DFT results

Within r2SCAN+rVV10, Mo4SSe3Te4 in No. 6 ([010] axis strained uniaxially by -0.8%) is found to have a V/N of 22.7 Å³ per atom.
ZrCo2 intermetallic in No. 227 was studied in PBEsol, where its V/N equals 13.1 Å³ per atom. Measurements on ZrCo2 (Fd-3m) find a volume of 13.89 Å³/atom (diffraction).
Within MACE-MPA-0+D3(BJ) (machine-learned potential), cubic potassium tantalate ([110] axis strained uniaxially by +3%) is found to have a V/N of 13.1 Å³ per atom. In experiments on unstrained KTaO3 (Pm-3m), the volume is 12.69 Å³/atom (298 K, diffraction).
Within PET-OMAD-S (machine-learned potential), CHfNZr in No. 123 is found to have a V/N of 12.0 Å³ per atom.
Within rev-vdW-DF2, zirconium titanium nitride (ZrTi2N3) in No. 164 is found to have a V/N of 10.4 Å³ per atom.
CaF2-type nickel disilicide was studied in GFN1-xTB (tight binding), where its V/N equals 15.0 Å³ per atom. Experimentally, it has a volume of 13.17 Å³/atom (diffraction).
rhombohedral perovskite potassium niobate ((0001) in-plane biaxial strain of -1%) was studied in PBEsol, where its V/N equals 12.6 Å³ per atom. Experiment gives unstrained KNbO3 (P4mm) a volume of 12.98 Å³/atom (diffraction).
Within PBEsol, Cu (copper) in No. 225 is found to have a V/N of 11.3 Å³ per atom. As measured, it has a volume of 11.81 Å³/atom (diffraction).
Within PET-OMAD-S (machine-learned potential), Mg4SSe2Te in No. 38 is found to have a V/N of 26.8 Å³ per atom.
NaInBr4 in P3m1 (-1% uniaxial strain along [11-20]) was studied in PBE+D3(BJ), where its V/N equals 27.5 Å³ per atom. When unstrained NaInBr4 (P212121) is measured, the volume is 32.80 Å³/atom (diffraction).
mercury magnesium sulfide (HgMgS2) in No. 186 was studied in WC, where its V/N equals 24.1 Å³ per atom.
Within rev-vdW-DF2, PtSnMoS6 in P3m1 is found to have a V/N of 19.8 Å³ per atom.
Ge2SSe in No. 26 was studied in r2SCAN+rVV10, where its V/N equals 22.4 Å³ per atom.
Within r2SCAN, GeN2Sn in No. 166 (under 7.5 GPa pressure) is found to have a V/N of 12.4 Å³ per atom.
Within PBEsol, indium gallium aluminum arsenide (In2Ga3AlAs6) in No. 1 (remark: doubtful: it relaxed to a cell whose proportions differ from the given one's by over 8%) is found to have a V/N of 24.4 Å³ per atom.
Within PBE, NaInO2 (sodium indate) in No. 166 (under 5 GPa pressure) is found to have a V/N of 12.3 Å³ per atom.